Compound; Symmetry; Case; observed; Method; Calculated band gap [eV]
ordered PbTe0.5Se0.5; Pmma; -; PbTe0.5Se0.5 (alloy, Fm-3m): band gap 0.3 eV (300 K, optical gap); HSE; 0.0
(100) ThAu2Si2 surface; I4/mmm; 8.6 Å slab; -; LDA; 0.0
Co2Ni5RuGe2Si6; P1; -; -; GGA-PBEsol; 0.0
Mn2PtAg; F222; -; -; GGA-PBEsol; 0.0
Pt3Ir2Al; Cmmm; -; -; GGA-PBEsol; 0.0
WPd3; -; thin (100)-oriented layer, ~9 Å thick ({0001} of the parent hexagonal lattice); -; HSE12s; 0.0
(001) HgCd2 surface; I4/mmm; 17.3 Å slab; -; HSE; 0.0
TlTaSe3; Pnma; -; -; AM05; 0.4
MoCoP; Pnma; (100) surface, 5.7 Å film; -; HSE; 0.0
SrMg5S6; C2/m; -; -; HSE; 4.1
HgSiS; Pmn21; -; -; HSE; 0.0
ScIn2GaN4; Cm; -; -; HISS; 2.9
(010) WInO4 surface; Cmmm; 10.5 Å slab; -; HSEsol; 0.0
IrRhAl6; C2/m; -; -; r²SCAN; 0.0
Ba2ThAg2Se5; C2/m; -; -; HSE03; 1.6
(10-10) SrAu6Si surface; R-3m; 5.8 Å slab; -; r²SCAN; 0.0